DFT results

Compound, Space group, System, Method, Remark, Result, lab value
trigonal TiSnSe4, P3m1, +1.5% uniaxial strain along [0001], PET-MAD-S 1.6+D3(BJ) (machine-learned potential), without LO-TO splitting, highest zone-center phonon 298 cm-1, -
ZnLiAl, P4mm, -, PET-MAD-S 1.6 (machine-learned potential), -, lowest optical phonon at the zone centre (negative if imaginary) 135.2 cm⁻¹, -
rhombohedral CoNiGe4, R-3m, -, PBEsol, -, volume 14.8 Å³/atom, -
1T-niobium diselenide, P-3m1, -1.5% biaxial strain in the (0001) plane, GFN1-xTB (tight binding), -, volume 16.9 Å³/atom, unstrained NbSe2 (P-6m2): volume = 22.24 Å³/atom (diffraction)
rhombohedral Zn2HfGeO6, R3, -, MACE-MPA-0 (machine-learned potential), without LO-TO splitting, highest zone-center phonon 709 cm-1, -
hafnium disulfide, -, 2D slab, PBE, -, mean distance to the nearest neighbour 2.552 Å; height between the outermost atoms 2.889 Å; lattice constant a 3.643 Å; mean distance from the Hf site to its 6 nearest neighbours 2.552 Å, -
tetragonal PtCdS2, P4/mmm, -, r2SCAN, -, calculated band gap 0.00 eV, -
YGa3N4, P-6m2, -, LDA, doubtful, density of states within about 0.2 eV of the Fermi level 0.018 states/eV per atom, -
NaLiMn4O8, Pmmn, -, PBE+U, -, lattice constant a 5.785 Å; lattice constant b 11.07 Å; lattice constant c 5.274 Å, -
T2-Ta5B2Si, I4/mcm, -, LAK, -, density of states within about 0.4 eV of the Fermi level 0.295 states/eV per atom, -
hexagonal Cs2RbCr2F9, P63/mmc, -, PBE+U, -, largest spin moment on one atom 2.890 μB, -
tetragonal pentatungsten trisilicide, I4/mcm, -, PET-OMAD-S (machine-learned potential), -, volume 14.2 Å³/atom, -
orthorhombic In2TeS, Fmmm, at 2 GPa, PBEsol, -, lattice constant a 6.889 Å; lattice constant b 11.02 Å; lattice constant c 10.93 Å; density 6.234 g/cm³; mean distance to the nearest neighbour 2.780 Å; shortest distance from Te to its first shell of neighbours 2.806 Å, -
monoclinic Ga2PAs, Cm, "+3.6% biaxial strain in the (010) plane, other dimensions held", MACE-MPA-0 (machine-learned potential), -, "energy relative to the unstrained cell 22.88 meV/atom; mean in-plane stress, positive in tension 4.178 GPa", -
MnGaSe2Br, P2/m, -, LDA, not the ground state, formation energy -0.29 eV/atom, -
ZrTiSiGe, Pmm2, -, PBE, -, density of states within about 0.2 eV of the Fermi level 0.435 states/eV per atom, -
TmMn3Cd2, P6/mmm, -, PBE, -, lattice constant a 9.166 Å; lattice constant c 4.667 Å, -
orthorhombic InGaS2, I222, -, PBEsol, -, volume 22.0 Å³/atom, -
wurtzite cadmium sulfide, -, -, LDA, -, bulk modulus 64 GPa, "bulk modulus = 62 GPa (wurtzite, 298 K)"
monoclinic Mn2SiTeO7, Cm, -2.4% biaxial strain in the (001) plane, PET-OMat-S (machine-learned potential), -, "energy relative to the unstrained cell 8.116 meV/atom; mean in-plane stress, positive in tension -4.517 GPa", -
tetragonal CsNaPdI2Br4, I-4m2, at 6 GPa, PET-OMAD-S+D3(BJ) (machine-learned potential), -, volume 25.9 Å³/atom, -
PbI2, -, sheet, r2SCAN, -, calculated band gap 2.92 eV, -
B2 NbRu, Pm-3m, -, PET-OMat-S (machine-learned potential), -, volume 16.1 Å³/atom, volume = 16.14 Å³/atom (diffraction)
ZrTiSi2, Pmn21, +3% uniaxial strain along [100], PET-OMat-S (machine-learned potential), -, "energy relative to the unstrained cell 7.633 meV/atom; uniaxial stress, positive in tension 5.403 GPa", -
gallium nitride, -, -, LAK, -, volume 11.8 Å³/atom, volume = 11.52 Å³/atom (diffraction)
D022 tantalum trialuminide, -, +1% uniaxial strain along [001], vdW-DF-C09, without LO-TO splitting, highest zone-center phonon 366 cm-1, -
Sr2CaCr2O6, I4/mmm, -, PBE+U, -, "calculated gap between filled and empty bands at the mesh's k-points, which can be wider than the band gap (0 if under 0.1 eV) 0.65 eV", -
monoclinic SnSi2GeSe8, P2, -, PBEsol, -, volume 29.8 Å³/atom, -
trigonal In8N5P3, P3m1, -1.5% biaxial strain in the (0001) plane, PBE, -, strain normal to the (0001) plane 1.111 %, -
tetragonal NaCuO, I4/mmm, -4.5% biaxial strain in the (100) plane, PBEsol+U, -, calculated smallest direct gap 1.488 eV, -
ZnSn3O4, P4mm, -, LDA, -, hole mass (harmonic mean over directions) 1.060 m_e, -
tetragonal Ba3TaHf2O9, P4/mmm, -, PBE, -, formation energy -3.20 eV/atom, -